* 2H-silicon carbide (P6₃mc): GW (G0W0@PBEsol) computed band gap 3.14 eV; vs experimental value: band gap 3.33 eV (optical)
* monoclinic As6 Ga1 In5 (Cm), shear strain of +3% between the [001] and [010] directions: PBE computed band gap 0.00 eV
* tetragonal Mg1 O2 Zn1 (P4̄m2): GW (G0W0@PBEsol) computed band gap 3.78 eV; vs experimental value: Mg0.5Zn0.5O (alloy): band gap 4.5 eV (film)
* α-silicon nitride, under biaxial strain of +2% in the (0001) plane: PBEsol computed band gap 4.15 eV; vs experimental value: unstrained Si3N4 (P31c): optical gap 5.6 eV (powder, diffuse reflectance edge)
* monoclinic niobium tetrabromide (NbBr₄) (C2/m), +4.5% biaxial strain in (100), no Poisson relaxation: LDA computed band gap 0.72 eV
* tetragonal calcium titanate (CaTiO₃) (P4mm): PBEsol (remark: doubtful: it relaxed to a cell whose proportions differ from the given one's by over 8%) computed band gap 2.22 eV; vs experimental value: CaTiO3 (perovskite): band gap 3.5 eV (approximate value)
* tetragonal Al2 O6 Sn1 Sr1 (I4̄2m): HSEsol computed band gap 2.38 eV
* orthorhombic HZO (HfZrO₄) (P2₁2₁2): PBE computed band gap 4.32 eV